Calculated properties

Compound & Space group & Theory & Result & measured \\
\hline
C1 N1 Ti1 Zr1 & P4/mmm & DFT (PBEsol) & DOS near E_F (about ±0.2 eV) 0.297 states/eV per atom; ⟨v_F⟩ 6.652 10⁵ m/s; Hill-averaged shear modulus G_H 189.5 GPa; Young's modulus (Voigt–Reuss–Hill average) 458.6 GPa; second-order elastic constant C11 527.2 GPa; second-order elastic constant C12 181.0 GPa & C1 N1 Ti1 Zr1 (alloy, Fm-3m): Young's modulus = 430 GPa (sound velocity) \\
Sr3TiGeO7 & I4mm & r2SCAN meta-GGA & volume per atom 12.6 Å³/atom & - \\